DFT results

With r2SCAN, we obtain for monoclinic ordered Cd0.8Mg0.2S0.6Te0.2Se0.2 (Cm, monoclinic) a CBM effective mass of 0.15 mₑ. With PET-MAD-S 1.6 (machine-learned potential), we obtain for the (001) face of monoclinic ScWN3 (P21/m, monoclinic) (15.0-Å-thick slab) an E_surf of 1.0 J m⁻². With HSEsol, we obtain for MnAu2Ag (I-4m2) a net magnetic moment μ of 1.1 μB per atom. With r2SCAN, we obtain for Zr substituting for Y (Zr(Y)) (next to 3 P and 3 Te) in rhombohedral Y8P3Te4Se (R-3m, rhombohedral) (on 1 of 16 sublattice sites) a density of electronic states g(E) within roughly 0.4 eV on either side of the Fermi level of 0.363 states/eV per atom. Calculations on rhombohedral ordered In0.8Ga0.2N (R3m, rhombohedral) with LC-ωPBE yield a computed widest DOS gap near the Fermi level E_F of 6.067 eV and a computed energy separation between the highest filled and lowest empty states of 6.067 eV. As measured, In0.8Ga0.2N (alloy, P63mc) has a band gap of 0.98 eV (film, 10 K, photoluminescence). Calculations on In substituting for Sn (In(Sn)) in hexagonal CaLaPt4Sn2 (P-6m2, hexagonal) (on 1 of 8 sublattice sites) with r2SCAN yield an a of 4.576 Å, a c-axis lattice parameter of 9.385 Å, an average distance from the impurity site to the 6 nearest atoms of 2.764 Å and a relative variation of the volume per atom of 0.015 %. With HSE06, we obtain for S substituting for F (S(F)) (site 3 of 4) in monoclinic TlInTiF6 (Cm, monoclinic) (on 1 of 24 sublattice sites) an a of 9.858 Å, a lattice parameter b of 6.801 Å, a c-axis lattice parameter of 5.243 Å and a relative variation of the volume per atom of 7.166 %. Calculations on monoclinic Ti6CN2O3 (C2/m, monoclinic) with MACE-MPA-0 (machine-learned potential) yield a Voigt–Reuss–Hill shear modulus of 104.3 GPa, a VRH Young's modulus of 268.8 GPa, a ν_VRH of 0.288, a v_L (polycrystal) of 8.172 km/s, a transverse acoustic velocity v_T in polycrystalline form of 4.457 km/s and a Debye temperature (elastic) of 689.5 K. With r2SCAN, we obtain for the (110) surface of Rh2Cu5 (C2/c) (8.3 Å film) a work function Φ of 4.8 eV. With HSEsol, we obtain for Sr2Fe2OSe2F2 (I4/mmm) a largest local magnetic moment (spin contribution) of 3.453 μB. With r2SCAN, we obtain for a (001) film of Pd2Ni (about 12 Å thick ({110} on the underlying cubic axes), with Pt for the outermost Pd) a density of electronic states g(E) within roughly 0.2 eV on either side of the Fermi level of 1.133 states/eV per atom, a spin polarization around the Fermi energy of -71.62 % and a largest local magnetic moment (spin contribution) of 1.080 μB. Calculations on orthorhombic UWB4 (Cmmm, orthorhombic) with HSE06 yield a density of electronic states g(E) within roughly 0.4 eV on either side of the Fermi level of 0.261 states/eV per atom and a spin polarization around the Fermi energy of -8.98 %. With LDA, we obtain for a neutral Zn vacancy (V(Zn)) (site 2 of 2) in monoclinic Mg3Zn4O7 (C2/m, monoclinic) (supercell of 28 atoms) (remark: doubtful: the moment doesn't fit the electron count, so bands are partly filled on this k-mesh) a net spin magnetisation per cell of 1.887 μB and a largest local magnetic moment (spin contribution) of 0.268 μB. Calculations on Se substituting for S (next to 2 Cd and 2 Mg) in MgCd3S4 (P-4m2) (1 in 16) with HSE06 yield a computed widest DOS gap near the Fermi level E_F of 2.506 eV and a computed energy separation between the highest filled and lowest empty states of 2.506 eV. Calculations on rock-salt SnSe with PBEsol yield a highest Gamma-point phonon wavenumber of the calculated cell of 89.40 cm-1. With r²SCAN+D3(BJ), we obtain for monoclinic Bi5SbS9 (Cm, monoclinic) a mean separation ⟨d⟩ between sulfur and its 3 closest neighbors of 2.788 Å.